First-principles data

Mo2SSe3 (space group P-6m2), -1.5% biaxial strain in the (0001) plane | SCAN | mh* (harmonic average over directions): 1.293 m0
Ge11Si (space group Cm) | GFN1-xTB (tight binding) | V/N: 24 A^3/atom
RbAgI2 (space group P-3m1) | GGA-PBE | mh* (harmonic average over directions): 1.008 m0
LaZn2Pt3 (space group Cmmm), +1.6% strain applied along the [010] axis | GGA-PBEsol (remark: doubtful: the k-mesh, or the interpolation on it, may be too coarse) | density of states within about 0.2 eV of the Fermi energy: 0.522 states/eV per atom
CuSn3O4 (space group P4mm) | rev-vdW-DF2 | E_f: -1.2 eV per atom
HfZrSi2 (space group Cmmm) | PET-OMAD-S (machine-learned potential) (remark: without LO-TO splitting) | top zone-centre optical mode: 333 cm⁻¹
SI2 (sulfur diiodide) (space group P42/mnm) | rev-vdW-DF2 | mh* (harmonic average over directions): 0.668 m0 | elastic constant C11: 13.65 GPa | elastic constant C12: 14.27 GPa | elastic constant C13: 4.25 GPa | elastic constant C33: 60.79 GPa
Ba2ZrTiO6 (space group P4/mmm), -0.5% biaxial strain in the (100) plane | GGA-PBEsol | V/N: 14 A^3/atom
fluorite-type chromium dioxide | GGA-PBEsol | magnetic moment: 0.7 Bohr magnetons per atom [experimental value: CrO2 (P42/mnm): saturation moment per atom = 0.67 μB (approximate)]
Ni3Cu3Sn2 (space group Pm), under 6 GPa | revPBE | V/N: 13 A^3/atom
KSrCO3F (space group P-6m2), -2% biaxial strain in the (0001) plane | HSE06@PBE | calculated direct band gap: 5.929 eV [experimental value: unstrained KSrCO3F (P-6m2): optical gap = 6.36 eV (single crystal, UV transmission cut-off wavelength)]
Co2NiSi6 (space group I4/mmm), +2% biaxial strain in the (100) plane, other dimensions held | optB88-vdW | density of states within about 0.2 eV of the Fermi energy: 0.286 states/eV per atom